{"compound": "Ba₂CaO₃", "space_group": "P-3m1", "method": "r2SCAN", "bulk modulus [GPa]": 84}
{"compound": "TbAgSb₂", "space_group": "P4/nmm", "method": "r2SCAN", "bulk modulus [GPa]": 71}
{"compound": "BiCdO₂Cl", "space_group": "P2₁/m", "method": "r²SCAN+D4", "bulk modulus [GPa]": 55}
{"compound": "Ho2Be2SiO7", "space_group": "P-421m", "method": "r2SCAN", "bulk modulus [GPa]": 178}
{"compound": "C54 TiSi2", "space_group": "Fddd", "method": "PBEsol", "bulk modulus [GPa]": 154, "measured": "bulk modulus = 148.9 GPa (single crystal, Hill average of Nakamura's measured elastic constants)"}
{"compound": "Co5Ni3", "space_group": "Cmmm", "method": "r2SCAN", "bulk modulus [GPa]": 220}
{"compound": "Ag2GeS3", "space_group": "P21/c", "method": "r2SCAN", "bulk modulus [GPa]": 30}
{"compound": "GeSb₄S₄", "space_group": "P-3m1", "method": "r²SCAN+rVV10", "bulk modulus [GPa]": 33}
{"compound": "Sc5MgZn6", "space_group": "Immm", "method": "r2SCAN", "bulk modulus [GPa]": 78}
{"compound": "SrPtIn4", "space_group": "Cmcm", "method": "r²SCAN+rVV10", "bulk modulus [GPa]": 65}
{"compound": "Na₃VOS₃", "space_group": "Pnma", "method": "r²SCAN+rVV10", "bulk modulus [GPa]": 32}
{"compound": "TcZnSn4", "space_group": "I4/mcm", "method": "r2SCAN", "bulk modulus [GPa]": 93}